Formula, Symmetry, System, experiment, Theory, Remark, Result
InSiTe₃, -, "two-dimensional crystal, ε_biax = +1.5% in plane", -, GW (G₀W₀@r²SCAN), -, theoretical minimum direct energy gap 1.985 eV
mercury(II) telluride (HgTe), P6₃/mmc, under an applied pressure of 2 GPa, -, HISS, doubtful: it relaxed to a cell whose proportions differ from the given one's by over 8%, DOS within ~0.2 eV of EF 0.147 states/eV per atom
Pt4Ag3, I4/mmm, -, -, PBEsol, -, heat of formation 0.0 eV per atom
BaAu2SiS3Se, C2, C2 order with 50% unlike pairs, -, PET-OMat-S (machine-learned potential), -, "G_Hill 9.30 GPa; Hill Young's modulus EH 25.05 GPa; highest Gamma-point phonon wavenumber of the calculated cell 490.1 1/cm; E − E(P1 order, 50% unlike pairs) -0.880 meV/atom; Poisson's ratio from the Hill-averaged bulk and shear moduli 0.346; longitudinal sound velocity vl (polycrystalline) 2.611 km/s"
scandium orthotantalate (ScTaO₄), Cmmm, +2% strain applied along the [010] axis, -, SevenNet-0 (machine-learned potential), -, strain energy per atom 3.173 meV/atom; longitudinal stress in uniaxial tension (+) or compression (−) 4.011 GPa
Sr₄Ga₆O₁₂S, I4̄3m, -, -, PBEsol, -, compression modulus 81 GPa
C₅H₅Br₂N, Pca2₁, -, "a = 14.273, b = 4.601, c = 10.753 Å (297 K, diffraction, on the paper's own axes)", r²SCAN+D3(BJ), -, cell length a 14.21 Å; unit-cell edge length b 4.508 Å; c 10.60 Å; density 2.338 g/cm³; nearest-neighbor distance averaged over all atoms 1.237 Å; smallest first-neighbour distance of nitrogen 1.058 Å
ZnAl2SnN4, Pm, Pm order with 62% unlike pairs, -, HSE06, -, cell length a 5.234 Å; unit-cell edge length b 3.237 Å; c 5.609 Å; density 5.138 g/cm³; nearest-neighbor distance averaged over all atoms 1.911 Å
YbI2, Pnma, -, -, HSE06, -, electron effective mass m* 0.50 m_e
CoPd₃, R3̄m, under an applied pressure of 5 GPa, CoPd3 (phase not stated) at ambient pressure: saturation moment per atom 0.84 μB, r2SCAN, -, magnetization M 0.8 μ_B/atom
Co₂GaGe, Fm3̄m, -, -, PET-OMat-S (machine-learned potential), -, G_Hill 47.06 GPa; Hill Young's modulus EH 128.3 GPa; second-order elastic constant C11 209.7 GPa; second-order elastic constant C12 129.2 GPa; second-order elastic constant C44 52.21 GPa; Poisson's ratio from the Hill-averaged bulk and shear moduli 0.363
pyrite platinum diphosphide, -, -, "density 9.01 g/cm³ (298 K), a = 5.696 Å (pyrite type)", r2SCAN, -, density 9.110 g/cm³; nearest-neighbor distance averaged over all atoms 2.252 Å; cell length a 5.723 Å; average Pt-site bond length (6 nearest neighbors) 2.403 Å